We ran r2SCAN+D3(BJ) on monoclinic HfZrSTeSe2 (space group Pm) (-0.75% biaxial strain in the (100) plane) and found that its mean atomic volume is 26 Å3/atom.
We ran PBEsol+SOC on tetragonal Fe5Pt3 (space group I4/mmm) and found that its electronic DOS in a window of about ±0.2 eV centered on the Fermi energy is 0.964 states/eV per atom, its largest single-site spin moment (m_max) is 2.791 μB and its largest absolute orbital contribution to an atom's magnetic moment is 0.087 μB.
When rhombohedral LiYTi2O6 (space group R3) (+0.5% uniaxial strain along [11-20]) is calculated with DFT-HSE06, the mean lateral strain ε_lat is -0.150 %.
When monoclinic C10H22Cl4Se2Sn (space group C2/c) (at 0.5 GPa) is calculated with MACE-MPA-0+D3(BJ) (machine-learned potential), the mean atomic volume is 12 Å3/atom. In experiments on C10H22Cl4Se2Sn (C2/c) at ambient pressure, the volume is 11.67 Å³/atom (120 K, diffraction).
When Li3TaO4 (space group I-43m) is calculated with DFT-PBEsol, the B0 is 102 GPa.
When tetragonal Ta3HfO8 (space group I4/mmm) is calculated with DFT-r2SCAN, the D_calc is 11.34 g/cm³, the average nearest-neighbor distance ⟨dNN⟩ is 2.152 angstrom, the cell length a is 4.999 angstrom, the unit cell dimension c is 9.950 angstrom and the mean distance between the hafnium site and the 8 closest atoms is 2.187 angstrom.
We ran DFT-PBEsol on tetragonal yttrium oxide fluoride (on the lattice of PuOF) (remark: without LO-TO splitting) and found that its highest optical phonon frequency at Γ is 494 cm^-1.
We ran DFT-r2SCAN on monoclinic MoSeTe (space group Cm) (-1.5% biaxial strain in the (100) plane) and found that its calculated VBM–CBM gap is 0.9 eV.
We ran DFT-r2SCAN on monoclinic Cd2Zn2Se3Te (space group C2) and found that its mean atomic volume is 27 Å3/atom.
When hexagonal VRh7 (space group P-6m2) is calculated with DFT-HSE06 (remark: doubtful: it includes the strain energy of another functional's geometry), the E_f is -0.2 eV per atom.
When GeSe2 (space group P41212) (+1.5% shear strain between [100] and [001]) is calculated with DFT-PBEsol, the calculated smallest valence-to-conduction band gap at the same k-point is 1.347 eV. When unstrained GeSe2 (P21/c) is measured, the band gap is 2.5 eV (crystalline).
When Mg2PbHg4Se7 (space group R3m) (at 2 GPa) is calculated with PET-OMat-S (machine-learned potential), the mean atomic volume is 30 Å3/atom.